Simulation summary

Ge8S3Se4Te (space group Pm), neutral Se-on-S antisite (site 3 of 3), 32-atom cell
functional: r2SCAN+rVV10
mean radial shift ⟨Δr⟩ of the defect's first neighbours (negative if inward): 0.071 Å
maximum displacement of a host atom from its unrelaxed position: 0.078 Å

S₄TeZr, antimony substituting for tellurium (Sb_Te) in a sheet, 1 in every 6 substituted
functional: HSE
calculated largest eigenvalue gap in the neighborhood of the Fermi level: 1.344 eV
calculated energy separation between the highest filled and lowest empty states: 0.000 eV

Ba₃In₄Ir₄ (space group I4̄2m), neutral iridium-site vacancy (V_Ir), 33-atom supercell, referenced to the pure elements
functional: r2SCAN+SOC
remark: doubtful: it includes the strain energy of another functional's geometry
ΔE_f: 0.99 eV

Co₃Fe₂Mn (010) (space group Cmmm), 6.0-Å-thick slab
functional: HSE
magnetization M: 2.56 μB per atom

SnS (space group Cmc21), sheet, 5 layers
functional: r2SCAN+rVV10
calculated band-gap energy: 1.28 eV
measured: SnS (Pnma): optical gap = 1.41 eV (film, 4 layers, 1.8 nm, optical absorbance)

AgBi₂Pt (101̄0) (space group P3̄m1), 11.5-Å-thick slab
functional: GGA-PBEsol
vacuum work function: 4.13 eV

hexagonal GeMn₃, zinc substituting for germanium (Zn_Ge), 1 in every 6 substituted
functional: GGA-PBEsol
energy of substitution: 1.14 eV

HfTiSe3Te (space group Pm), neutral Se vacancy (site 2 of 3), 24-atom cell, from the pure elements
functional: HSE06+D3(BJ)
remark: doubtful: it includes the strain energy of another functional's geometry
ΔE_f: 3.59 eV

H₂Ra₂Te, (101)-cut slab, around 8 Å in thickness, indices relative to the ordered structure's axes, outermost H exchanged for F
functional: HSE
ionization energy: 2.91 eV

Nb₈Pt (100) (space group I4/mmm), 9.7-Å-thick slab
functional: SevenNet-l3i5 (machine-learned potential)
surface energy γ: 2.23 J m-2

IO₅Sr₂ (space group C2)
functional: r²SCAN
remark: doubtful
ΔE_f: -1.88 eV atom⁻¹

InN₈Sc₅Y₂ (space group P4/mmm)
functional: HSE
calculated largest eigenvalue gap in the neighborhood of the Fermi level: 1.191 eV
calculated energy separation between the highest filled and lowest empty states: 1.191 eV